CdB2PbO6 in R-3 / hybrid DFT (HSE06) (remark: without LO-TO splitting) / top zone-centre optical mode: 1243 1/cm
RbAgZnS2 in C2/c, in the RbNaZnS2 lattice / DFT-PBEsol (remark: without LO-TO splitting) / top zone-centre optical mode: 288 1/cm
AgAuBr2Cl2 in P-1, -4.5% biaxial strain parallel to (001) / PET-MAD-S 1.6+D3(BJ) (machine-learned potential) (remark: without LO-TO splitting) / top zone-centre optical mode: 338 1/cm
rock-salt PbS, +1% biaxial strain parallel to (111) / DFT-PBEsol (remark: without LO-TO splitting) / top zone-centre optical mode: 73 1/cm; vs observed: unstrained PbS (Fm-3m): highest zone-centre phonon = 65.04 cm⁻¹ (300 K, zone-centre TO phonon)